r2SCAN meta-GGA predicts that Ru13Ir3 (P4/mmm) has an E_form of 0.42 eV/atom.
HLE17 predicts that Mg2Hg2S3Se (C2/m) has a N(E) within ~0.4 eV of EF of 0.130 states/eV per atom.
HSE06+D3 gives C10H8N6 (P21) (at p = 1.5 GPa) a distance from H to its farthest first-shell neighbor of 1.083 Å and a relative volume variation of -9.443 %.
SOGGA gives Ti2WGe2 (P4/mbm) a N(E) within ~0.2 eV of EF of 0.380 states/eV per atom.
HSE06 hybrid DFT gives Pb2Zn4SSe5 (Cm) an E_form of -0.68 eV/atom.
HSE06 hybrid DFT predicts that stannite Cu2CdSnTe4 (under uniaxial strain of -1.5% in the [100] direction) has a theoretical minimum direct energy gap of 0.632 eV.
r2SCAN meta-GGA predicts that PbNb6S16 (Amm2) (at p = 2 GPa) has a N(E) within ~0.4 eV of EF of 0.266 states/eV per atom.
PET-OMat-S+D3(BJ) (machine-learned potential) predicts that Zn7S2Se2Te3 (R3m) (remark: without LO-TO splitting) has a top zone-centre optical mode of 313 cm^-1.
r2SCAN meta-GGA gives a two-dimensional crystal of WSSe a mean 2D Young's modulus of 135.8 N/m.
PET-OMat-S (machine-learned potential) predicts that In4P2AsSb (Pmm2) has a ΘD (elastic) of 241.9 K.
DFT (PBEsol) gives BaSrNi2Rh4In8 (P2/m) a mean atomic volume of 21.2 Å3/atom.
DFT (PBEsol) gives Zn3InAlSe6 (R3) ((0001) in-plane biaxial strain of -1.5%) a mean atomic volume of 23.6 Å3/atom.
PBEsol+DMFT gives MgPdPtGe2 (I-4m2) a highest long-lived on-site d-electron moment in the paramagnetic (PM) phase of 0.018 μB, a largest instantaneous d-shell moment m_inst of 0.693 μB and a ratio of the quasiparticle effective mass to the band mass of 1.004.
PBEsol+DMFT predicts that Nb3W5 (Im-3m) (-2.4% biaxial strain in the (001) plane) has a highest long-lived on-site d-electron moment in the paramagnetic (PM) phase of 0.047 μB, a largest instantaneous d-shell moment m_inst of 1.697 μB and a ratio of the quasiparticle effective mass to the band mass of 1.024.
DFT (PBEsol) predicts that Pb3Si2O7 (R-3c) has a cell length a of 10.14 Å, a lattice constant c of 38.62 Å, a volumetric mass density of 6.870 g cm⁻³ and an average nearest-neighbor distance of 1.806 Å. Experiment gives it a = 10.13, c = 38.7 Å (powder, Guinier X-ray diffraction) and a density of 6840 kg/m³.
r2SCAN meta-GGA gives RuPt5 (C2/m) (at p = 16 GPa) a N(E) within ~0.2 eV of EF of 1.297 states/eV per atom, a Voigt–Reuss–Hill shear modulus of 120.3 GPa, a Hill-averaged Young's modulus of 325.2 GPa, a Hill-averaged Poisson ratio of 0.352, a speed of sound (longitudinal, polycrystalline) of 5.015 km s⁻¹ and a speed of sound (shear waves, polycrystal) of 2.399 km s⁻¹.
MACE-MPA-0 (machine-learned potential) gives NiAg8In5 (Amm2) (remark: without LO-TO splitting) a top zone-centre optical mode of 158 cm^-1.
GFN1-xTB (tight binding) gives Ge8SiC7 (P3m1) (at p = 1.5 GPa) a N(E) within ~0.4 eV of EF of 0.247 states/eV per atom.
MACE-MPA-0 (machine-learned potential) predicts that SrZnOTe (P63mc) has an E_form of -1.71 eV/atom.
WC gives antiperovskite Ba3SnO (Pm-3m) (remark: without LO-TO splitting) a top zone-centre optical mode of 185 cm^-1.
PBEsol+D3(BJ) gives SrAgTeI (P4/nmm) a mean atomic volume of 28.1 Å3/atom.
DFT-LDA predicts that Cs2AgBiBr6 (Fm-3m) ((001) in-plane biaxial strain of -1.2%) has a mean atomic volume of 33.0 Å3/atom.
MACE-MPA-0 (machine-learned potential) gives RuPtPdSi3 (P4mm) (remark: doubtful: it relaxed to a cell whose proportions differ from the given one's by over 8%; without LO-TO splitting) a top zone-centre optical mode of 345 cm^-1.
EAM (force field) gives Zr7Ni6 (R-3m) a bulk modulus K of 123 GPa.